{"formula": "InGaZnO4", "sg": "R3m", "case": "neutral Zn interstitial, 28-atom cell", "xc": "hybrid DFT (HSE06)", "calculated max. energy gap near EF [eV]": 2.175, "calculated ε(lowest unoccupied) − ε(highest occupied) [eV]": 0.254, "experimental value": "undoped InGaZnO4 (R-3m): band gap = 3.27 eV (powder, optical gap)"}